formula; symmetry; case; experimental value; method; remark; result
manganese oxide MnO; R-3m; -0.5% equibiaxial strain in (0001); -; DFT (PBEsol); -; out-of-plane strain normal to (0001) 0.590 %
HfRu2IrO8; C2/m; -1.2% uniaxial strain along [100]; -; DFT (PBE); -; "lattice parameter along the a axis 9.163 angstrom; unit cell dimension b 6.295 angstrom; c-axis length 4.693 angstrom; volumetric mass density 8.599 g/cm3; average nearest-neighbour interatomic distance 1.985 angstrom; min. Ir–1NN distance 2.006 angstrom"
SnSiO4; Cmmm; -; -; PW91; -; calculated min. direct gap 1.319 eV
Ta-Nb compound TaNb2; Fmmm; -1.6% equibiaxial strain in (001); -; DFT (PBE); -; volume per atom 18.0 Å³ per atom
CuMnTe2; R-3m; -; -; LAK; -; "average DOS within approximately ±0.2 eV of the Fermi level 0.270 states/eV per atom; mean Fermi velocity ⟨vF⟩ 8.137 10⁵ m/s; spin polarisation of the electronic states near the Fermi level 79.38 %; highest spin moment of any atom 4.173 μ_B"
In2SeS; -; nanosheet; -; HSE06@PBE; doubtful; E_vac − E_CBM 4.22 eV
monoclinic GaAlO3; C2/m; -; GaAlO3 (alloy, R-3c): band gap 6.45 eV (film, XPS energy-loss onset); RPBE; -; calculated bandgap 3.49 eV
Ti4Nb3Al9; P4/mmm; -3% biaxial strain in the (001) plane; -; PET-OMAD-S (machine-learned potential); -; volume per atom 15.5 Å³ per atom